DFT results

Crystal	Space group	Functional	Result	observed
LaPdAl6	P4/mmm	DFT (r2SCAN)	unscreened plasma energy of free electrons 4.20 eV; least unscreened plasma energy over polarisations 3.53 eV; lowest plasmon 14.48 eV; sunlight absorbed by an opaque piece 40 %; daylight through a 10 nm film 18 %; width of hyperbolic range 0.00 eV	-
Mg₂Rh₂In₃	C2/m, monoclinic	DFT (r2SCAN)	unscreened plasma energy of free electrons 4.71 eV; least unscreened plasma energy over polarisations 3.68 eV; lowest plasmon 13.39 eV; plasmonic quality −ε1/ε2 at 633 nm 0.10; sunlight absorbed by an opaque piece 40 %; daylight through a 10 nm film 28 %	-
MgVCo₂	P4/mmm, tetragonal	DFT (r2SCAN)	unscreened plasma energy of free electrons 3.20 eV; least unscreened plasma energy over polarisations 1.53 eV; lowest plasmon 14.96 eV; sunlight absorbed by an opaque piece 43 %; daylight through a 10 nm film 15 %; width of hyperbolic range 0.00 eV	-
GeIrTe₄	C2/m, monoclinic	r2SCAN+rVV10	unscreened plasma energy of free electrons 3.69 eV; least unscreened plasma energy over polarisations 3.05 eV; lowest plasmon 18.57 eV; sunlight absorbed by an opaque piece 44 %; daylight through a 10 nm film 22 %; width of hyperbolic range 0.00 eV	-
Pd₄InBi	C2/m, monoclinic	DFT (r2SCAN)	unscreened plasma energy of free electrons 5.54 eV; least unscreened plasma energy over polarisations 5.22 eV; plasmonic quality −ε1/ε2 at 633 nm 0.66; sunlight absorbed by an opaque piece 34 %; daylight through a 10 nm film 31 %; width of hyperbolic range 0.00 eV	-
Sr₂Ir₄GaSi₃	P4̄m2, tetragonal	DFT (r2SCAN)	unscreened plasma energy of free electrons 4.01 eV; least unscreened plasma energy over polarisations 2.91 eV; lowest plasmon 17.07 eV; plasmonic quality −ε1/ε2 at 633 nm 0.15; sunlight absorbed by an opaque piece 42 %; daylight through a 10 nm film 29 %	-
TaCuZnGa	Pmmm	DFT (r2SCAN)	unscreened plasma energy of free electrons 4.71 eV; least unscreened plasma energy over polarisations 4.16 eV; lowest plasmon 16.40 eV; sunlight absorbed by an opaque piece 51 %; daylight through a 10 nm film 32 %; width of hyperbolic range 0.00 eV	-
Mg2PtIn	P4/mmm	DFT (r2SCAN)	unscreened plasma energy of free electrons 7.23 eV; least unscreened plasma energy over polarisations 7.03 eV; lowest plasmon 11.85 eV; plasmonic quality −ε1/ε2 at 633 nm 1.5; sunlight absorbed by an opaque piece 21 %; daylight through a 10 nm film 26 %	-
Zr₂Rh₃Ge	P6₃/mmc, hexagonal	DFT (r2SCAN)	unscreened plasma energy of free electrons 3.46 eV; least unscreened plasma energy over polarisations 2.75 eV; lowest plasmon 17.58 eV; plasmonic quality −ε1/ε2 at 633 nm 0.20; sunlight absorbed by an opaque piece 38 %; daylight through a 10 nm film 17 %	-
Zn3In2Ga4	Fmmm	DFT (r2SCAN)	unscreened plasma energy of free electrons 8.27 eV; least unscreened plasma energy over polarisations 7.97 eV; lowest plasmon 12.50 eV; plasmonic quality −ε1/ε2 at 633 nm 1.9; sunlight absorbed by an opaque piece 12 %; daylight through a 10 nm film 10 %	-
Ca₃PtSi₃	C2/m, monoclinic	DFT (r2SCAN)	unscreened plasma energy of free electrons 2.96 eV; least unscreened plasma energy over polarisations 2.00 eV; lowest plasmon 14.21 eV; sunlight absorbed by an opaque piece 56 %; daylight through a 10 nm film 33 %; width of hyperbolic range 0.00 eV	-
Pd₃Cu₂Zn	P4/mmm, tetragonal	DFT (r2SCAN)	unscreened plasma energy of free electrons 5.83 eV; least unscreened plasma energy over polarisations 5.75 eV; plasmonic quality −ε1/ε2 at 633 nm 0.48; sunlight absorbed by an opaque piece 36 %; daylight through a 10 nm film 26 %; width of hyperbolic range 0.00 eV	-
Sr₂Pd₄Ge₃Si	P4̄m2, tetragonal	DFT (r2SCAN)	unscreened plasma energy of free electrons 5.13 eV; least unscreened plasma energy over polarisations 3.32 eV; lowest plasmon 12.71 eV; plasmonic quality −ε1/ε2 at 633 nm 1.1; sunlight absorbed by an opaque piece 31 %; daylight through a 10 nm film 44 %	-
Sr₂PtZn₃Ge₄	P4̄m2, tetragonal	DFT (r2SCAN)	unscreened plasma energy of free electrons 4.93 eV; least unscreened plasma energy over polarisations 3.21 eV; lowest plasmon 13.80 eV; plasmonic quality −ε1/ε2 at 633 nm 0.14; sunlight absorbed by an opaque piece 37 %; daylight through a 10 nm film 36 %	-
Mg₂Cu₃In₃	P6₃/mcm, hexagonal	DFT (r2SCAN)	unscreened plasma energy of free electrons 6.44 eV; least unscreened plasma energy over polarisations 6.05 eV; lowest plasmon 11.75 eV; plasmonic quality −ε1/ε2 at 633 nm 0.72; sunlight absorbed by an opaque piece 20 %; daylight through a 10 nm film 14 %	-
La₂YCu₂	P4/mbm, tetragonal	DFT (r2SCAN)	unscreened plasma energy of free electrons 2.91 eV; lowest plasmon 11.32 eV; plasmonic quality −ε1/ε2 at 633 nm 0.71; sunlight absorbed by an opaque piece 35 %; daylight through a 10 nm film 35 %; width of hyperbolic range 0.00 eV	-
LaMnNiC2	I-4m2	DFT (r2SCAN)	unscreened plasma energy of free electrons 3.58 eV; lowest plasmon 12.06 eV; sunlight absorbed by an opaque piece 47 %; daylight through a 10 nm film 24 %; width of hyperbolic range 0.00 eV; mean interband ε2 from 800 to 2500 nm 27	-
Zr₂Rh₄Pt₂B	I4/mmm, tetragonal	DFT (r2SCAN)	unscreened plasma energy of free electrons 3.29 eV; least unscreened plasma energy over polarisations 3.17 eV; lowest plasmon 21.42 eV; sunlight absorbed by an opaque piece 46 %; daylight through a 10 nm film 18 %; width of hyperbolic range 0.00 eV	-
LaAlSi	I41md	DFT (r2SCAN)	unscreened plasma energy of free electrons 1.55 eV; least unscreened plasma energy over polarisations 1.41 eV; lowest plasmon 13.94 eV; plasmonic quality −ε1/ε2 at 633 nm 0.07; sunlight absorbed by an opaque piece 47 %; daylight through a 10 nm film 32 %	plasma energy = 1.49 eV (single crystal, 295 K, infrared reflectivity)
SrY2Zn3	P4/mmm	DFT (r2SCAN)	unscreened plasma energy of free electrons 3.66 eV; least unscreened plasma energy over polarisations 2.42 eV; lowest plasmon 11.98 eV; plasmonic quality −ε1/ε2 at 633 nm 0.16; sunlight absorbed by an opaque piece 43 %; daylight through a 10 nm film 31 %	-
Co2As	P-62m	DFT (r2SCAN)	unscreened plasma energy of free electrons 1.44 eV; least unscreened plasma energy over polarisations 1.22 eV; lowest plasmon 21.72 eV; sunlight absorbed by an opaque piece 45 %; daylight through a 10 nm film 20 %; width of hyperbolic range 0.00 eV	-
LiPt₂CdH	P4/mmm, tetragonal	DFT (r2SCAN)	unscreened plasma energy of free electrons 6.84 eV; plasmonic quality −ε1/ε2 at 633 nm 0.01; sunlight absorbed by an opaque piece 37 %; daylight through a 10 nm film 31 %; width of hyperbolic range 0.00 eV; mean interband ε2 from 800 to 2500 nm 9.1	-
Ca₂NiB₁₀	Pbam, orthorhombic	DFT (r2SCAN)	unscreened plasma energy of free electrons 1.50 eV; least unscreened plasma energy over polarisations 1.14 eV; lowest plasmon 19.13 eV; sunlight absorbed by an opaque piece 59 %; daylight through a 10 nm film 28 %; width of hyperbolic range 0.12 eV	-
La₃AuIn₃Ge₂	P6̄2m, hexagonal	DFT (r2SCAN)	unscreened plasma energy of free electrons 2.64 eV; least unscreened plasma energy over polarisations 2.27 eV; lowest plasmon 11.98 eV; sunlight absorbed by an opaque piece 42 %; daylight through a 10 nm film 20 %; width of hyperbolic range 0.00 eV	-
La₂Pd₄ZnAl₃	P4̄m2, tetragonal	DFT (r2SCAN)	unscreened plasma energy of free electrons 4.09 eV; least unscreened plasma energy over polarisations 2.74 eV; lowest plasmon 11.89 eV; plasmonic quality −ε1/ε2 at 633 nm 0.68; sunlight absorbed by an opaque piece 34 %; daylight through a 10 nm film 36 %	-
Bi₅S₇	C2/m, monoclinic	r2SCAN+rVV10	unscreened plasma energy of free electrons 2.58 eV; least unscreened plasma energy over polarisations 1.21 eV; lowest plasmon 1.32 eV; width of clear window above plasmon 0.00 eV; sunlight absorbed by an opaque piece 60 %; daylight through a 10 nm film 32 %	-
Hf₃ZnAl₃	C2/m, monoclinic	DFT (r2SCAN)	unscreened plasma energy of free electrons 4.51 eV; least unscreened plasma energy over polarisations 2.89 eV; lowest plasmon 16.63 eV; sunlight absorbed by an opaque piece 45 %; daylight through a 10 nm film 26 %; width of hyperbolic range 0.00 eV	-
Mg₄RhPtSi₂	P6̄m2, hexagonal	DFT (r2SCAN)	unscreened plasma energy of free electrons 4.84 eV; least unscreened plasma energy over polarisations 0.94 eV; lowest plasmon 16.87 eV; sunlight absorbed by an opaque piece 48 %; daylight through a 10 nm film 31 %; width of hyperbolic range 0.40 eV	-
Sc₁₁Cu₄Al₉	Cmmm, orthorhombic	DFT (r2SCAN)	unscreened plasma energy of free electrons 2.75 eV; least unscreened plasma energy over polarisations 1.77 eV; lowest plasmon 14.16 eV; plasmonic quality −ε1/ε2 at 633 nm 0.01; sunlight absorbed by an opaque piece 43 %; daylight through a 10 nm film 22 %	-
V₃Rh₇	C2/m, monoclinic	DFT (r2SCAN)	unscreened plasma energy of free electrons 4.11 eV; least unscreened plasma energy over polarisations 3.51 eV; lowest plasmon 9.67 eV; plasmonic quality −ε1/ε2 at 633 nm 0.15; sunlight absorbed by an opaque piece 28 %; daylight through a 10 nm film 6 %	-
La₃Ni₇B₂	R3̄m, rhombohedral	DFT (r2SCAN)	unscreened plasma energy of free electrons 3.14 eV; least unscreened plasma energy over polarisations 2.89 eV; lowest plasmon 11.96 eV; sunlight absorbed by an opaque piece 42 %; daylight through a 10 nm film 19 %; width of hyperbolic range 0.00 eV	-
Zr₂Cu₃Ga	Fmmm, orthorhombic	DFT (r2SCAN)	unscreened plasma energy of free electrons 4.29 eV; least unscreened plasma energy over polarisations 3.10 eV; lowest plasmon 14.73 eV; plasmonic quality −ε1/ε2 at 633 nm 0.25; sunlight absorbed by an opaque piece 41 %; daylight through a 10 nm film 27 %	-